{"formula": "tetragonal InTe", "case": "under 6 GPa", "expt.": "InTe (I4/mcm) at ambient pressure: band gap 0.22 eV (polycrystal, optical absorption)", "xc": "DFT-HSE06", "theoretical electronic band gap [eV]": 0.0}
{"formula": "Pb2RuNbO6", "sg": "P4/mmm, No. 123", "xc": "DFT-PBE", "electronic density of states near the Fermi level (within about 0.2 eV) [states/eV per atom]": 0.281, "spin polarisation in the vicinity of the Fermi level [%]": -50.36, "maximum local spin moment [Bohr magnetons]": 0.834}
{"formula": "orthorhombic tridymite (SiO2)", "sg": "C2221, No. 20", "case": "+3% axial strain along [010] at fixed cross-section", "xc": "Vashishta (force field)", "E(ε) − E(0) [meV/atom]": 2.371, "σ_uniaxial (tensile > 0) [GPa]": 1.724}
{"formula": "CrInF5", "sg": "Immm, No. 71", "xc": "LAK", "maximum local spin moment [Bohr magnetons]": 3.739}
{"formula": "MnNi2V2O8", "sg": "Cmce, No. 64", "xc": "PBE+U", "formation energy per atom [eV/atom]": -2.0}
{"formula": "PbMnI4", "sg": "R-3m, No. 166", "case": "under biaxial strain of +0.5% in the (0001) plane", "xc": "PBE+D3(BJ)", "net spin moment [μB per atom]": 0.8}
{"formula": "HfSeTe", "case": "sheet", "xc": "DFT-HSE06", "theoretical minimum vertical band gap [eV]": 1.252}
{"formula": "SrCaCu2O4", "sg": "P4/mmm", "case": "+1% biaxial strain in the (001) plane", "xc": "DFT-PBE", "mean atomic volume [A^3/atom]": 13}